{"compound": "FeIr2Rh", "space_group": "I-4m2, no. 119", "system": "at 6 GPa", "method": "LDA (VWN)", "total magnetic moment per atom [μB per atom]": 0.62}
{"compound": "PtTiCuAl", "space_group": "P4_2/mmc, no. 131", "method": "optPBE-vdW", "total magnetic moment per atom [μB per atom]": 0.17}
{"compound": "TiMnSn2O8", "space_group": "Immm", "method": "LDA", "total magnetic moment per atom [μB per atom]": 0.25}
{"compound": "V2SnPtS8", "space_group": "P3m1", "method": "HSE06", "total magnetic moment per atom [μB per atom]": 0.17}
{"compound": "L12 MnPt3", "space_group": "Pm-3m, no. 221", "system": "+2% biaxial strain in the (111) plane", "method": "PBEsol", "total magnetic moment per atom [μB per atom]": 1.06, "measured": "unstrained MnPt3 (Pm-3m): saturation moment per atom = 1.01 μB"}
{"compound": "VCr2", "space_group": "Fd-3m", "system": "on the lattice of NbCr2", "method": "PBEsol", "total magnetic moment per atom [μB per atom]": 0.00}
{"compound": "Co4Si", "space_group": "I4/m, no. 87", "system": "-1% uniaxial strain along [001]", "method": "HSE06", "total magnetic moment per atom [μB per atom]": 1.38}
{"compound": "Sc3CoAl4", "space_group": "Im-3m, no. 229", "method": "PBEsol+SOC", "total magnetic moment per atom [μB per atom]": 0.18}